First-principles data

tetragonal ZrCu3Si2 in P4/nmm
functional: r²SCAN
room-temperature resistivity: 14.3 μΩ cm

cubic Na2HgBi in Fm-3m
functional: r2SCAN+rVV10
calculated energy gap: 0.00 eV

tetragonal PdBi2 in I4/mmm
functional: r2SCAN+rVV10
calculated energy gap: 0.00 eV
experiment: band gap 0 eV (a metal, no gap)

KBrO3 in R3m
functional: HSE06
calculated minimum direct band gap: 5.20 eV